Computed values

formula, symmetry, case, theory, remark, result, measured
TiMo5, Cmmm, -, DFT-PBEsol, -, volume per atom 15.3 Å³/atom, -
Ti4PtLi, #123, -, BEEF-vdW, -, volume per atom 16.8 Å³/atom, -
SrS3, P-421m, -, BEEF-vdW, -, volume per atom 23.4 Å³/atom, -
Mg3Hf2ZrIr3Al3, Imm2, -, DFT (r2SCAN), -, volume per atom 16.4 Å³/atom, -
CaGa2Se2Te2, Cccm, -, DFT-PBEsol, doubtful: two programs disagree under PBEsol, reciprocal of the direction-averaged inverse hole effective mass 0.500 mₑ, -
Ca2CdZnSe2S2, #5, -, DFT (r2SCAN), -, reciprocal of the direction-averaged inverse hole effective mass 2.507 mₑ, -
niobium(II) oxide, #221, -, DFT-PBEsol, -, volume per atom 12.3 Å³/atom, volume 12.44 Å³/atom (diffraction)
BaSiClF5, #107, -, DFT (r2SCAN), doubtful: two programs disagree under PBEsol, average distance between each Cl atom and its closest neighbour 2.293 Å, -
HgZnCdSe3, Cc, +2% uniaxial strain along [010], DFT-PBEsol, without LO-TO splitting, highest-frequency Γ mode without LO–TO splitting 207 cm⁻¹, -
Pd4InGaAl4, C2/m, at 9 GPa, DFT (r2SCAN), -, calculated band gap Eg 0.00 eV, -
RbCdIrBrCl5, #1, -, DFT (r2SCAN), -, conduction-band effective mass 2.61 mₑ, -
KMgCuS2, P2/c, -, DFT-PBEsol, without LO-TO splitting, highest-frequency Γ mode without LO–TO splitting 420 cm⁻¹, -
Ta5NbS6, #162, -, PET-OMat-S (machine-learned potential), -, Hill shear modulus 105.3 GPa; E_Hill 267.0 GPa; largest normal-mode wavenumber at the simulation cell's Brillouin-zone center 394.2 cm⁻¹; mixing enthalpy with respect to P63/mmc NbS and P63/mmc TaS -0.504 meV atom⁻¹; Poisson's ratio (Hill) 0.268; longitudinal wave velocity of the polycrystalline aggregate 5.576 km s⁻¹, -
aluminium nitride, -, -, hybrid DFT (HSE06), -, calculated band gap Eg 5.61 eV, "band gap 6.2 eV (adamantine, 300 K)"
SrBiBS4, #12, +2.4% (100) biaxial strain, rev-vdW-DF2, -, calculated band gap Eg 1.89 eV, -
RbCdP, #129, -, DFT-PBEsol, -, volume per atom 26.7 Å³/atom, -
BaCaAg2Zn2, #164, -, DFT (LDA), -, volume per atom 23.2 Å³/atom, -
Ti6Sc2O, #164, -, MACE-MPA-0 (machine-learned potential), -, E_f -0.58 eV/atom, -
MgHg2Zn3Te6, P3m1, -, N12-SX, -, calculated minimum direct band gap 1.083 eV, -
indium oxide chloride, #59, -, HSE06+D3(BJ), -, calculated minimum direct band gap 4.364 eV, -
LuZrSbO6, P312, -, vdW-DF2, -, elastic stiffness c33 156.9 GPa; elastic stiffness c44 79.61 GPa; Poisson's ratio (Hill) 0.279; longitudinal wave velocity of the polycrystalline aggregate 5.985 km s⁻¹; polycrystalline transverse sound velocity 3.313 km s⁻¹; elastic-constant Debye temperature TD 457.2 K, -
CdHfN2, R-3m, -0.8% biaxial strain in the (0001) plane, r²SCAN+SOC, -, volume per atom 12.5 Å³/atom, -
Li4AgNI2, #71, -, PET-MAD-S 1.6 (machine-learned potential), -, Hill shear modulus 12.48 GPa; E_Hill 32.61 GPa; Poisson's ratio (Hill) 0.306; longitudinal wave velocity of the polycrystalline aggregate 3.362 km s⁻¹; polycrystalline transverse sound velocity 1.777 km s⁻¹; elastic-constant Debye temperature TD 213.8 K, -
LaAgAs, P-6m2, -, DFT (r2SCAN), -, volume per atom 24.1 Å³/atom, -